Computed values

| Compound | Space group | Case | measured | Method | Result |
|---|---|---|---|---|---|
| In₄Zn₃La₂Mg | P4̄m2 | - | - | r²SCAN | unit-cell parameter a 4.525 angstrom; c-axis lattice parameter 11.54 angstrom |
| Pb₄Mg₂S₃Se₃ | P1 | Sb atom occupying a S lattice site (SbS) (site 2 of 3), substitution level 1/6 | - | r²SCAN | unit-cell parameter a 4.122 angstrom; b-axis lattice constant 7.127 angstrom; c-axis lattice parameter 11.15 angstrom; ⟨d⟩ from the doped site to its 6 NNs 3.060 angstrom; atomic volume change ΔΩ/Ω_0 1.625 % |
| Ga₂Ir₄ScMg | P4/mmm | - | - | r²SCAN | unit-cell parameter a 4.340 angstrom; c-axis lattice parameter 6.166 angstrom |
| Hf₅S₃Se₅Te₂ | P3m1 | Br atom occupying a Se lattice site (BrSe) (site 2 of 5), substitution level 1/15 | - | r2SCAN+D3(BJ) | unit-cell parameter a 3.747 angstrom; c-axis lattice parameter 31.25 angstrom; ⟨d⟩ from the doped site to its 3 NNs 2.794 angstrom; atomic volume change ΔΩ/Ω_0 -0.113 % |
| CuIrS2 | P21/m | Sn substituting for Ir, 1 in 8 | - | r²SCAN | unit-cell parameter a 6.248 angstrom; b-axis lattice constant 3.596 angstrom; c-axis lattice parameter 6.988 angstrom; ⟨d⟩ from the doped site to its 6 NNs 2.587 angstrom; atomic volume change ΔΩ/Ω_0 2.059 % |
| Ir₂Zr₂La | I4/mmm | - | - | r²SCAN | unit-cell parameter a 4.565 angstrom; c-axis lattice parameter 10.96 angstrom; calculated density 10.26 g/cm3; average nearest-neighbor distance 2.823 angstrom; smallest interatomic separation 2.622 angstrom |
| Al₂GaPSb₂ | Cm | Si atom occupying a P lattice site (SiP), substitution level 1/6 | - | r²SCAN | unit-cell parameter a 13.92 angstrom; b-axis lattice constant 4.168 angstrom; c-axis lattice parameter 5.980 angstrom; ⟨d⟩ from the doped site to its 4 NNs 2.423 angstrom; atomic volume change ΔΩ/Ω_0 0.560 % |
| Ag₈Au₃ | - | (100) film, ~9 Å slab cut parallel to the {510} planes of the cubic parent structure | - | GGA-PBEsol | unit-cell parameter a 4.061 angstrom; b-axis lattice constant 10.33 angstrom; average nearest-neighbor distance 2.804 angstrom; geometric thickness (center to center of the outermost atoms) 8.115 angstrom |
| Cu₄BaAs₂ | R3̄m | - | a = 4.234, c = 24.475 Å (diffraction) | GGA-PBEsol | unit-cell parameter a 4.147 angstrom; c-axis lattice parameter 24.43 angstrom; calculated density 7.415 g/cm3; average nearest-neighbor distance 2.548 angstrom; smallest interatomic separation 2.423 angstrom |
| SnCdAg₂S₂Se₂ | Fmm2 | As atom occupying a S lattice site (AsS), substitution level 1/8 | - | r²SCAN | unit-cell parameter a 8.239 angstrom; b-axis lattice constant 8.363 angstrom; c-axis lattice parameter 12.23 angstrom; ⟨d⟩ from the doped site to its 4 NNs 2.568 angstrom; atomic volume change ΔΩ/Ω_0 0.424 % |
| CuSc₃ | Pnma | - | - | r²SCAN | unit-cell parameter a 6.248 angstrom; b-axis lattice constant 8.813 angstrom; c-axis lattice parameter 6.073 angstrom |
| delafossite CoPdO₂ | R3̄m | Mo atom occupying a Co lattice site (MoCo), substitution level 1/7 | - | r²SCAN | unit-cell parameter a 2.866 angstrom; c-axis lattice parameter 17.94 angstrom; ⟨d⟩ from the doped site to its 6 NNs 2.021 angstrom; atomic volume change ΔΩ/Ω_0 3.666 % |